Simulation summary

Within PBEsol, Pb5CdSn2S8 (Cm, no. 8) is found to have a V/N of 24.4 Å^3/atom.
TiTaCo4Ir2 (Pmm2, no. 25) was studied in r2SCAN (remark: doubtful), where its V/N equals 12.9 Å^3/atom.
Al7P2NSb4 (R3m, no. 160) was studied in r2SCAN, where its V/N equals 23.9 Å^3/atom.
Within PBEsol, Tl2ZnF4 (I4/mmm) is found to have a V/N of 16.5 Å^3/atom.
Within PET-OMAD-S (machine-learned potential), In3PAsSb (Pm, no. 6) (-1% biaxial strain in the (001) plane) is found to have a V/N of 28.8 Å^3/atom.
Y6Si2PTe3 (C2/m) was studied in PET-OMat-S (machine-learned potential), where its V/N equals 26.9 Å^3/atom.
Cs3CrO8 (I-42m, no. 121) was studied in SevenNet-0+D3(BJ) (machine-learned potential), where its V/N equals 18.0 Å^3/atom.
CoPd4Zn (P4/mmm, no. 123) was studied in r2SCAN (remark: doubtful: the cell isn't fully relaxed), where its V/N equals 14.0 Å^3/atom.
When In2Si2O7 (C2/m) is measured, the volume is 11.89 Å³/atom (300 K, diffraction). Within r2SCAN, In2Si2O7 (P2_1/c, no. 14) is found to have a V/N of 11.9 Å^3/atom.
C2ZnN2Te2 (C2/m) (at 0.5 GPa) was studied in LDA+U, where its V/N equals 20.5 Å^3/atom.
Within PBEsol, Zr4Ti4Ag3Hg (I4mm, no. 107) is found to have a V/N of 18.8 Å^3/atom.
TaAgCu4 (F-43m, no. 216) was studied in HSE06, where its V/N equals 13.4 Å^3/atom.
As measured, Sc2O3 (Ia-3) at ambient pressure has a volume of 11.96 Å³/atom (diffraction). Within SCAN, Sc2O3 (P6_3mc, no. 186) (at 12 GPa) is found to have a V/N of 10.8 Å^3/atom.
Within PBEsol, HfZrGa2 (C2, no. 5) (-4.5% biaxial strain in the (100) plane) is found to have a V/N of 17.3 Å^3/atom.
Mn2RuAuSb2 (P-4m2, no. 115) was studied in MACE-MPA-0 (machine-learned potential), where its V/N equals 20.5 Å^3/atom.
Within r2SCAN, Sc4Fe (I4/m, no. 87) (+3% uniaxial strain along [001]) is found to have a V/N of 21.3 Å^3/atom.
Within HSE06, Ta3NbO10 (Cm) (-0.8% biaxial strain in the (001) plane) is found to have a V/N of 13.6 Å^3/atom.
Measurements on VCo2Sn (Fm-3m) find a volume of 13.37 Å³/atom (diffraction). Within r2SCAN, L21 VCo2Sn is found to have a V/N of 13.3 Å^3/atom.
SrPt2As (I-42d) was studied in PET-OMat-S (machine-learned potential), where its V/N equals 27.0 Å^3/atom.
Within MACE-MPA-0 (machine-learned potential), MnAl2HfO6 (R3, no. 146) (remark: not the ground state) is found to have a V/N of 10.4 Å^3/atom.
Within PBEsol, YAgCuPb (F-43m, no. 216) is found to have a V/N of 20.1 Å^3/atom.
Mn2FeAl (Fm-3m) was studied in PBEsol (remark: not the ground state), where its V/N equals 12.1 Å^3/atom.
When Bi2Te2S (R-3m) is measured, the volume is 32.29 Å³/atom (diffraction). Within HSE06+D3, tetradymite Bi2Te2S is found to have a V/N of 31.4 Å^3/atom.
Sn2Si5C6Ge (R3m, no. 160) (at 7.5 GPa) was studied in PBEsol, where its V/N equals 12.5 Å^3/atom.
TaPtS2Se2 (P2/m, no. 10) (at 8 GPa) was studied in rev-vdW-DF2, where its V/N equals 18.1 Å^3/atom.
NiPtGe2 (P2_1/m, no. 11) was studied in PBEsol, where its V/N equals 14.3 Å^3/atom.
Within PBEsol, Pt6Mn5Fe (C2/m, no. 12) (remark: not the ground state) is found to have a V/N of 14.2 Å^3/atom.
As measured, unstrained LuNi5 (P6/mmm) has a volume of 13.39 Å³/atom (diffraction). Within PBEsol, LuNi5 (P6/mmm, no. 191) (+2% uniaxial strain along [0001]) is found to have a V/N of 12.9 Å^3/atom.
Within r2SCAN, H4SnNBr3 (R3, no. 146) is found to have a V/N of 22.7 Å^3/atom.
infinite-layer SrCuO2 (P4/mmm) (+0.75% uniaxial strain along [001]) was studied in PBEsol, where its V/N equals 13.1 Å^3/atom.
Ti2Cu6B (Fm-3m) was studied in PBEsol, where its V/N equals 12.1 Å^3/atom.
Pb3TaTi2O9 (P-3m1, no. 164) was studied in r2SCAN, where its V/N equals 12.7 Å^3/atom.